Simulation summary

We ran r2SCAN+rVV10 on InMoO6 (P21/m) (remark: the magnetic order is undecided) and found that its largest atomic moment is 0.57 μB, its magnetisation is 0.00 T and its lead of parallel spins over the best other order is -4 meV per magnetic atom.
When MnSiO3 (C2/c) is calculated with r2SCAN+U, the largest atomic moment is 4.24 μB, the magnetisation is 0.00 T and the lead of parallel spins over the best other order is -13 meV per magnetic atom.
When NiMoO₃ (R3c) is calculated with r2SCAN+U, the largest atomic moment is 1.64 μB, the magnetisation is 0.00 T and the lead of parallel spins over the best other order is -59 meV per magnetic atom.
We ran DFT-r2SCAN on KSrNi₂Ti₈N₁₂ (C2/m) (remark: the magnetic order is undecided) and found that its largest atomic moment is 0.78 μB, its magnetisation is 0.07 T, its size of the spin polarisation at Fermi level is 50 % and its lead of parallel spins over the best other order is 0.0 meV per magnetic atom.
We ran DFT-r2SCAN on FeSi-type manganese silicide and found that its largest atomic moment is 2.19 μB, its magnetisation is 1.00 T, its size of the spin polarisation at Fermi level is 67 % and its lead of parallel spins over the best other order is 58.8 meV per magnetic atom. Experimentally, it has an ordered moment of 0.4 μB (cubic B20, for Mn, 0 K) and a saturation magnetisation of 0.205 T (B20, bulk).
When Fe6WO12 (R-3) is calculated with DFT-HSE06, the largest atomic moment is 3.97 μB, the magnetisation is 0.00 T and the lead of parallel spins over the best other order is -107 meV per magnetic atom.
We ran DFT-r2SCAN on V₅Mn₂Zn₃ (P4/mmm) and found that its largest atomic moment is 2.87 μB, its magnetisation is 0.00 T and its size of the spin polarisation at Fermi level is 3 %.
When SrLa₂Re₄O₁₂ (Pmm2) is calculated with DFT-HSE06, the largest atomic moment is 1.27 μB and the magnetisation is 0.00 T.
When Fe3Mo5O12 (P1) is calculated with r2SCAN+U, the largest atomic moment is 3.86 μB and the magnetisation is 0.31 T.
When MnFe (P4/mmm) is calculated with DFT-r2SCAN, the largest atomic moment is 3.50 μB, the magnetisation is 1.15 T, the size of the spin polarisation at Fermi level is 29 % and the lead of parallel spins over the best other order is -117.5 meV per magnetic atom.
We ran r2SCAN+U+rVV10 on FeSn(SeO3)2 (P21) (remark: the magnetic order is undecided) and found that its largest atomic moment is 3.47 μB, its magnetisation is 0.00 T and its lead of parallel spins over the best other order is 0.0 meV per magnetic atom.
When GeIrF₈ (P2₁2₁2) is calculated with r2SCAN+rVV10, the largest atomic moment is 0.83 μB, the magnetisation is 0.00 T and the lead of parallel spins over the best other order is -3 meV per magnetic atom.
We ran DFT-r2SCAN on VRu₈Si₇ (Pm3̄m) and found that its largest atomic moment is 1.06 μB, its magnetisation is 0.00 T, its size of the spin polarisation at Fermi level is 0.00 % and its lead of parallel spins over the best other order is -7 meV per magnetic atom.
We ran DFT-r2SCAN on Zr₂WCrB₂N₂ (Amm2) and found that its largest atomic moment is 0.83 μB, its magnetisation is 0.00 T, its size of the spin polarisation at Fermi level is 0.00 % and its lead of parallel spins over the best other order is -12 meV per magnetic atom.
When Nb13V2O15 (P4/mmm) is calculated with DFT-r2SCAN, the largest atomic moment is 1.37 μB, the magnetisation is 0.00 T, the size of the spin polarisation at Fermi level is 0.00 % and the lead of parallel spins over the best other order is -99 meV per magnetic atom.
We ran DFT-r2SCAN on Mn2CoZn (P1) (remark: the magnetic order is undecided) and found that its largest atomic moment is 3.85 μB, its magnetisation is 0.51 T, its size of the spin polarisation at Fermi level is 2 % and its lead of parallel spins over the best other order is -38 meV per magnetic atom.
When Mg₄V₃O₇ (R3̄) is calculated with DFT-HSE06, the largest atomic moment is 2.19 μB, the magnetisation is 0.00 T and the lead of parallel spins over the best other order is -244 meV per magnetic atom.
We ran DFT-r2SCAN on ScZrN (R3m) and found that its largest atomic moment is 0.11 μB, its magnetisation is 0.02 T and its size of the spin polarisation at Fermi level is 46 %.
We ran DFT-PBEsol on Ti₅Mn₄Al (P4/mmm) (remark: the magnetic order is undecided) and found that its largest atomic moment is 0.75 μB, its magnetisation is 0.10 T, its size of the spin polarisation at Fermi level is 26 % and its lead of parallel spins over the best other order is 0.0 meV per magnetic atom.
When FeCuC (P-3m1) is calculated with DFT-r2SCAN (remark: the magnetic order is undecided), the largest atomic moment is 2.85 μB, the magnetisation is 0.95 T, the size of the spin polarisation at Fermi level is 51 % and the lead of parallel spins over the best other order is 0.0 meV per magnetic atom.
We ran DFT-r2SCAN on LaMnCo₈Si₄ (I4/mcm) and found that its largest atomic moment is 2.84 μB, its magnetisation is 0.79 T, its size of the spin polarisation at Fermi level is 93 % and its lead of parallel spins over the best other order is 14 meV per magnetic atom.
When AuV₃O₆ (P2₁) is calculated with r2SCAN+U (remark: the magnetic order is undecided), the largest atomic moment is 0.94 μB, the magnetisation is 0.28 T, the size of the spin polarisation at Fermi level is 78 % and the lead of parallel spins over the best other order is 0.0 meV per magnetic atom.
When Ba2BiCoO5 (P21/c) is calculated with r2SCAN+U, the largest atomic moment is 2.40 μB, the magnetisation is 0.00 T and the lead of parallel spins over the best other order is -65.5 meV per magnetic atom.
When ScCr₂Zn (P4/nmm) is calculated with DFT-r2SCAN, the largest atomic moment is 2.96 μB, the magnetisation is 0.00 T and the size of the spin polarisation at Fermi level is 0.00 %.